First-principles data

Within r²SCAN, NbMn6O12 (space group R-3) is found to have a maximum local spin moment of 3.770 μB.

Within EAM (force field), W2PtNi (space group Pmmm, orthorhombic) (biaxially strained by +1% in the (001) plane) is found to have a strain energy of 2.355 meV/atom and a direction-averaged in-plane stress σ_ip (positive for tension) of 2.440 GPa.

LiMn3Fe2O8 (space group R3m) was studied in GGA-PBE, where its mean density of states in a window of roughly ±0.4 eV centred on E_F equals 0.522 states/eV per atom, its spin polarization near the Fermi level equals -95.05 % and its maximum local spin moment equals 3.110 μB.

Within GGA-PBEsol, ZnPtF6 (space group R-3, rhombohedral) (+1% axial strain in the [11-20] direction) is found to have a V/N of 12.4 Å^3/atom. When unstrained ZnPtF6 (R-3) is measured, the volume is 12.37 Å³/atom (diffraction).

Within PET-MAD-S 1.6 (machine-learned potential), NbZrTi2Si4 (space group Pmmm) is found to have a V/N of 15.8 Å^3/atom.

ordered Hf0.25Ti0.75O2 (space group Cm, monoclinic) was studied in GGA-PBEsol, where its orientationally averaged effective hole mass (harmonic average) equals 1.359 m₀.

Within HSEsol, Ba2FeNbO6 (space group P4/mmm, tetragonal) (remark: not the ground state) is found to have a maximum local spin moment of 4.019 μB.

1T-TaSe2 (space group P-3m1, trigonal) was studied in optB88-vdW, where its mean density of states in a window of roughly ±0.2 eV centred on E_F equals 0.550 states/eV per atom and its mean carrier speed at the Fermi energy equals 4.926 10⁵ m/s.

Nb2WSnSe8 (space group Imm2, orthorhombic) was studied in LAK (remark: doubtful: it includes the strain energy of another functional's geometry), where its E_form equals -0.44 eV/atom.

PbSi5N8 (space group F-43m, cubic) was studied in GGA-PBEsol, where its V/N equals 9.3 Å^3/atom.

ordered Sn0.25Ge0.25Si0.5O2 (space group P2/m, monoclinic) was studied in WC, where its orientationally averaged effective hole mass (harmonic average) equals 1.419 m₀.

Within LAK, SnWO5 (space group I4mm, tetragonal) (remark: doubtful: it includes the strain energy of another functional's geometry) is found to have an E_form of -1.96 eV/atom.

LiFeO2 (space group C2/m, monoclinic) was studied in GGA-PBEsol, where its magnetization M equals 0.00 μB/atom.

Within GGA-PBEsol, In2GaP3 (space group Imm2) (-2.4% uniaxial strain along [001]) (remark: without LO-TO splitting) is found to have a top zone-centre optical mode of 363 cm^-1.

CdCl2-type CoCl2 (-1.6% axial strain in the [11-20] direction) was studied in rVV10, where its magnetization M equals 1.00 μB/atom.

A sheet of ScGe2SbS5 (+0.5% biaxial strain in its plane) was studied in GGA-PBE, where its strain energy equals 0.288 meV/atom and its mean normal membrane stress (tension positive) equals 0.910 N/m.

demicheleite-(I) (BiSI) (space group Pnma) (-4.5% uniaxial strain along [100], other dimensions held) was studied in DFT-LDA, where its strain energy equals 11.53 meV/atom and its stress along the uniaxial loading direction (positive for tension) equals -3.111 GPa.

Within DFT-LDA, Sc2InN3 (space group P-3m1, trigonal) (biaxially strained by +2% in the (10-10) plane) is found to have a theoretical direct band gap of 1.252 eV.

Mo6AlPt (space group Pm-3, cubic) was studied in GGA-PBEsol, where its mean density of states in a window of roughly ±0.2 eV centred on E_F equals 0.603 states/eV per atom.

Within rev-vdW-DF2, ordered Ga0.5Al0.5As0.5Sb0.5 (space group Pmm2, orthorhombic) is found to have a V/N of 26.4 Å^3/atom.

InGa2As2Sb (space group P3m1, trigonal) (under biaxial strain of +2% in the (10-10) plane, other dimensions fixed) was studied in DFT-LDA, where its strain energy equals 8.931 meV/atom and its direction-averaged in-plane stress σ_ip (positive for tension) equals 2.723 GPa.

Within PBE0, NaIF2 (space group R-3m) is found to have a theoretical direct band gap of 4.917 eV.

Within PET-OMat-S (machine-learned potential), Nb2RuCu (space group P4mm, tetragonal) is found to have an isotropic shear modulus μ (Hill approximation) of 54.56 GPa, a Hill Young's modulus E_H of 149.5 GPa, a stiffness matrix element C11 of 225.9 GPa, a stiffness matrix element C12 of 191.4 GPa, a stiffness matrix element C13 of 158.4 GPa and a stiffness matrix element C33 of 261.6 GPa.

Within GGA-PBEsol, Al6TeO12 (space group R-3) is found to have a static ε_r of 12.7.